Pb2SnF6 (P2/c, monoclinic) by r2SCAN+rVV10 -> net magnetic moment 0.00 μB per atom
pseudo-scheelite CsReO4 by r2SCAN+rVV10 -> change of the mean refractive index with pressure 36.56 10⁻³ per GPa, largest stress-optic coefficient 8.7 per TPa, largest acousto-optic figure of merit for longitudinal sound 39.27 10⁻¹⁵ s³/kg, largest Brillouin figure n⁷p²/ρv 249.7 10⁻⁹ m² s/kg
CaTc2P2 (I4/mmm, tetragonal) by PBEsol -> resistivity at 300 K 19.8 μΩ cm
CaCuSbF (P4/nmm, tetragonal) by r2SCAN+rVV10 -> density 5.52 g/cm³, energy above competing phases 45 meV/atom, cohesive energy 4.36 eV/atom, states at Fermi level 0.19 per eV per atom
BaAg2Sn2 (I4/mmm) by r2SCAN -> least plasma energy over polarisations 4.64 eV, plasmonic quality −ε1/ε2 at 300 nm 0.28, reflectance at 300 nm 45 %, contrast of the reflectance between polarisations at 300 nm 0 points
Ba2TiNbS6 (P-3m1, trigonal) by r2SCAN+rVV10 -> asymmetry η of the gradient at Ti 0.00, quadrupole coupling of ⁴⁹Ti 27.45 MHz
RbKSe2 (P-62m), gap: HSE06, wavelength: 480, thickness: 500 by r2SCAN+rVV10 with independent particles and HSE06's gap, where absorption reaches 1 per μm (remark: by direct transitions alone, 2.15 eV above the indirect gap) -> photon energy at which absorption reaches 1 per μm 4.00 eV
cubic Laves phase LaRu2 by r2SCAN+rVV10 -> density 10.13 g/cm³, cohesive energy 5.97 eV/atom, states at Fermi level 0.946 per eV per atom
Sr2HgWO6 (Fm-3m) by HSE06 -> formation energy -2.09 eV per atom
NaZr3TiN5 (C2/m, monoclinic) by PBEsol -> mean linear thermal expansion at 300 K in the full quasi-harmonic approximation by PBEsol 8.4 10⁻⁶/K, share of the other modes' expansion at 300 K that stiffening modes cancel, by PBEsol 0.0 %
Pb2OSe (P21/m) by r2SCAN+rVV10 -> net magnetic moment 0.00 μB per atom
CaNbN2 (R-3m) by r2SCAN -> formation energy -1.38 eV per atom
KZnP3O9 (P-6c2) by r2SCAN -> net magnetic moment 0.00 μB per atom
K3Ba5Cu10Te16 (P4mm), wavelength: 555, thickness: 200 by r2SCAN, from the optical spectrum -> plasma energy of the free electrons 3.96 eV
Na2LiSb (P63/mmc, hexagonal) by r2SCAN -> formation energy -0.64 eV per atom
orthorhombic SiP (Cmc21, orthorhombic) by r2SCAN, of the electrons alone, at long wavelengths -> birefringence 0.536, refractive index 2.911
Tl2In2SeS3 (P-3m1, trigonal) by HSE06 -> computed band gap 1.07 eV [experiment: Tl2In2SeS3 (alloy, C2/c): band gap 2.16 eV (absorption edge from transmission and reflection)]
Pb2GeCl6 (P212121) by r2SCAN+rVV10 -> volume 25.7 Å³ per atom
HgTeF6 (R3, rhombohedral) by r2SCAN+D4 -> formation energy -1.93 eV per atom
SmSI (R-3m) by r2SCAN+rVV10 (remark: 4f moments left out) -> net magnetic moment 0.00 μB per atom
Cs3(NO3)I2 (P21/m, monoclinic) by r2SCAN+rVV10 -> formation energy -1.40 eV per atom
HfReBeB (Amm2, orthorhombic) by r2SCAN -> net magnetic moment 0.00 μB per atom
ZnAlSbSe (Cc) by HSE06 -> volume 26.1 Å³ per atom
NaMgSb (Pnma, orthorhombic) by HSE06 -> formation energy -0.61 eV per atom
LaOI (P4/nmm), temperature: 300 by r2SCAN+D4 -> lattice thermal conductivity in r2SCAN with dispersion forces at 300 K in the best direction 8.1 W/(m K), lattice thermal conductivity in its worst direction at 300 K by the Boltzmann equation in r2SCAN 0.89 W/(m K), ratio of the lattice thermal conductivity in r2SCAN with dispersion forces at 300 K in the best direction to that in the worst 9.2, mean lattice thermal conductivity with one isotope of each element at 300 K by the Boltzmann equation in r2SCAN 5.72 W/(m K), mean width of the phonons, as a share of their frequency, at 300 K by the Boltzmann equation in r2SCAN 1.7 %, free path beyond which half of the heat is carried at 300 K by the Boltzmann equation in r2SCAN 32.0 nm
zircon-type ScVO4, temperature: 300 by Boltzmann equation in PET-OMAD (on a structure that the potential relaxed and DFT didn't) -> free path beyond which half of the heat is carried at 300 K by the Boltzmann equation in a learned potential 2.8 nm
Lu5YCu4 (Cm, monoclinic) by r2SCAN -> largest atomic moment 0.13 μB, magnetisation 0.07 T, size of the spin polarisation at Fermi level 7 %
SnS2 (R-3m) by r2SCAN+rVV10 (remark: without LO-TO splitting) -> highest zone-center phonon frequency 361 cm⁻¹ [experiment: SnS2 (P-3m1): highest zone-centre phonon 339 cm⁻¹ (single crystal, room-temperature far-infrared reflectivity)]
RbLiSiF6 (P3m1, trigonal) by r2SCAN -> volume 16.3 Å³ per atom
praseodymium aluminum garnet (Pr3Al5O12) by HSE06 (remark: 4f levels left out) -> computed band gap 5.27 eV
YNb3O6 (P-62m, hexagonal) by PBE -> density 5.94 g/cm³, energy above competing phases -37 meV/atom, cohesive energy 7.13 eV/atom
Ti2NCl2 (R-3m, rhombohedral) by rev-vdW-DF2 -> computed band gap 0.00 eV